{"formula": "InAl4N5", "sg": "I-4", "case": "(100) surface, 10.6 Å film", "xc": "HSE06", "calculated band gap [eV]": 1.91, "measured": "Al0.8In0.2N (alloy, P63mc): band gap 4.44 eV (film, in the basal plane, 300 K, spectroscopic ellipsometry)"}
{"formula": "Li2O", "sg": "Pnma", "case": "(010) surface, 7.7 Å film", "xc": "r2SCAN", "surface energy [J/m²]": 0.94}
{"formula": "MgLaIrGe2", "sg": "I-4m2", "case": "(100) surface, 6.2 Å film", "xc": "optB86b-vdW", "remark": "doubtful: it includes the strain energy of another functional's geometry", "surface energy [J/m²]": 1.49}
{"formula": "tetragonal KFeAs", "sg": "P4/nmm", "case": "(1 0 0) surface plane, 9.6 Å thick film", "xc": "LDA", "work function [eV]": 2.65}
{"formula": "InGaS2", "sg": "P21/m", "case": "(100) surface, 12.7 Å film", "xc": "rVV10", "ionization potential [eV]": 5.31}
{"formula": "rhombohedral CoPt3Se6", "sg": "R-3", "xc": "vdW-DF-C09", "energy of formation [eV per atom]": -0.15}
{"formula": "NiCuS4", "sg": "C2/c", "case": "sheet, 1 layer", "xc": "TM", "work function [eV]": 5.01}
{"formula": "hafnium indium carbide MAX phase", "case": "neutral C self-interstitial, 32 atoms per supercell", "xc": "r2SCAN", "density of states within about 0.4 eV of the Fermi level [states/eV per atom]": 0.345}